At the HSE level, neutral Pd(Ag) in NbPd9Ag2 (P4/mmm) (supercell of 24 atoms) shows a density of states N(E) averaged over approximately EF ± 0.4 eV of 0.546 states/eV per atom.

At the HSE12 level, the TlTaSe3(010) surface (Pnma) (t_film = 7.2 Å) shows an EA of 3.64 eV.

At the r²SCAN level, CdIn5Ga2As6Sb2 (P1) (small pair separation) (remark: doubtful) shows a pair interaction energy E_int (negative values indicate attraction) of 0.074 eV.

At the optB88-vdW level, neutral V(Se) (site 3 of 3) in ordered PtSe1.5Te0.5 (P2/m) (supercell of 24 atoms) shows a density of states N(E) averaged over approximately EF ± 0.4 eV of 0.359 states/eV per atom.

At the GGA-PBEsol level, the (100) surface of TaCo2Ni (I-4m2) (3.6 Å film) shows a surface energy γ of 3.02 J/m^2.

At the GGA-PBEsol level, the (11-20) surface of MgSc2Pd4Sn (R-3m) (9.1 Å film) shows an E_vac − EF of 3.97 eV.

According to TASK, Zn3PbSe4 (Pm-3m) has a density of states N(E) averaged over approximately EF ± 0.4 eV of 0.128 states/eV per atom.

According to HSE03, the MgSn2Sb2(110) surface (Cmc2_1) (t_film = 9.1 Å) has a computed direct gap Eg,dir of 0.339 eV.

According to HSE, Rb2MgCl2I2 (I4/mmm) has a conduction-band effective mass of 0.39 m0.

At the v2-sregTM level, the Pd2In3(100) surface (P4/mbm) (t_film = 10.9 Å) shows a density of states N(E) averaged over approximately EF ± 0.2 eV of 0.437 states/eV per atom.

At the HSE06+D3 level, a 2D sheet of MgPSe3 (R-3) (2-layer slab) shows a computed bandgap of 3.08 eV.

According to r²SCAN, Cd(Ga) in ZrAuGa2 (P4/mmm) (on 1 of 16 sublattice sites) has a density of states N(E) averaged over approximately EF ± 0.4 eV of 0.373 states/eV per atom.

According to r2SCAN+rVV10, neutral V(Sr) in Sr3LaFe4O12 (Im-3m) (supercell of 40 atoms) (remark: doubtful) has a spin polarization ratio near the Fermi energy of 6.80 % and a net magnetic moment of the simulation cell (spin only) of 31.24 μ_B.

According to MACE-MPA-0 (machine-learned potential), γ-Ni has a cell volume per atom of 10.9 Å³/atom. Measurements on it find a volume of 10.94 Å³/atom (293 K, diffraction).

At the r2SCAN+D3(BJ)-ATM level, a 2D sheet of PdF4 (Cmce) (2-layer slab) shows an E_vac − EF of 9.59 eV.

According to DD-RSH-CAM, O(H) (12-fold site) in Ba2H3Br (P-3m1) (8.33% O doping) has a computed electronic gap between occupied and empty levels of 0.000 eV.

At the GGA-PBEsol level, Ca2LaCu (P4mm) (remark: without LO-TO splitting) shows a maximum zone-center phonon frequency (no LO-TO splitting) of 163 1/cm.

At the DFT-LDA level, neutral Ca(Ag) (next to 5 Ag, 3 Ca and 4 Zn) in Ca2Ag5Zn5 (Pmmm) (supercell of 24 atoms) shows a density of states N(E) averaged over approximately EF ± 0.4 eV of 0.426 states/eV per atom.

At the r²SCAN level, Ta5MoPt10 (Immm) shows a cell volume per atom of 15.8 Å³/atom.

According to HLE16, neutral Li(i) in ilmenite CoMnO3 (supercell of 40 atoms) has a net magnetic moment of the simulation cell (spin only) of 0.999 μ_B and a maximum site-projected spin moment of 3.767 μ_B.

According to rMS-RPBEl, a neutral Ga vacancy (next to 4 As) in InGa2N2As (P3m1) (48-atom cell) (remark: doubtful) has a net magnetic moment of the simulation cell (spin only) of 0.334 μ_B and a maximum site-projected spin moment of 0.045 μ_B.

At the SOGGA level, Co2C (Pnnm) shows a density of states N(E) averaged over approximately EF ± 0.4 eV of 1.063 states/eV per atom.

According to N12, the Mg5In6Ga(001) surface (Immm) (t_film = 13.5 Å) has an E_vac − EF of 3.70 eV.

At the GGA-PBEsol level, CdZnHg2Se3Te (Cm) shows a bulk elastic modulus of 51 GPa.

At the r2SCAN+D3(BJ)-ATM level, Mg3Au2In (P4/mmm) (remark: doubtful: it includes the strain energy of another functional's geometry) shows an E_form of -0.46 eV per atom.

According to r²SCAN, Fe3Co2Pt (P-3m1) has a polycrystalline shear wave velocity of 2.454 km/s and an elastic-constant Debye temperature TD of 354.7 K.

According to r2SCAN+rVV10, Fe(Mn) in Y2ZnMnO6 (C2/m) (on 1 of 4 sublattice sites) has an energy of substitution of 2.43 eV.

According to optB88-vdW, the (100) surface of BaIr4In6 (I-42m) (10.5 Å film) has an E_vac − EF of 3.90 eV.

According to PET-OMat-S (machine-learned potential), neutral V(Pd) (site 5 of 5) in MgMnPd14 (P4/mmm) (32-atom cell, μi = μi(pure element)) has a formation energy of 1.26 eV.

At the HSE level, the CoPt2Cu2(11-20) surface (R3m) (t_film = 8.0 Å) (remark: doubtful: it includes the strain energy of another functional's geometry) shows a surface energy γ of 1.80 J/m^2.

According to SevenNet-l3i5 (machine-learned potential), Ir substituting for V in D022 VPt3 (I4/mmm) (1 in 8) has an energy of substitution of 1.75 eV.

At the HSE06+D3(BJ) level, Ag(Se) in beta-GaSe (P6_3/mmc) (on 1 of 16 sublattice sites) shows a computed electronic gap between occupied and empty levels of 0.000 eV.